Calculated properties

double perovskite Sr2CuTeO6
functional: SevenNet-0 (machine-learned potential)
volume: 13.1 Å³ per atom
experimental value: volume 12.49 Å³/atom (diffraction)

rhombohedral Hf2Ti2C3N in R-3m, rhombohedral, (0001) biaxial strain, ε = +1%
functional: PBEsol
volume: 11.1 Å³ per atom

orthorhombic GdCoNi4 in Cmmm, orthorhombic, +1.5% uniaxial deformation along [100]
functional: PET-OMat-S (machine-learned potential)
volume: 13.8 Å³ per atom

tetragonal AlTaO4 in I4_1md, tetragonal, (001) biaxial strain, ε = -1.5%
functional: PBE
volume: 10.4 Å³ per atom
experimental value: unstrained AlTaO4 (C2/m): volume 11.73 Å³/atom (diffraction)

tetragonal BaPd2Sb2 in P4/mmm, tetragonal, (001) biaxial strain, ε = -2%
functional: r2SCAN
volume: 25.4 Å³ per atom

tetragonal ordered CdSe0.2Te0.8 in I4/mmm, tetragonal
functional: PBEsol
volume: 26.2 Å³ per atom

PtNiSi in F-43m, at 10 GPa
functional: revPBE
volume: 14.2 Å³ per atom

Nb3Rh in Pm-3n, +3% uniaxial strain along [110]
functional: PBE
volume: 17.3 Å³ per atom
experimental value: unstrained Nb3Rh (Pm-3n): volume 16.73 Å³/atom (diffraction)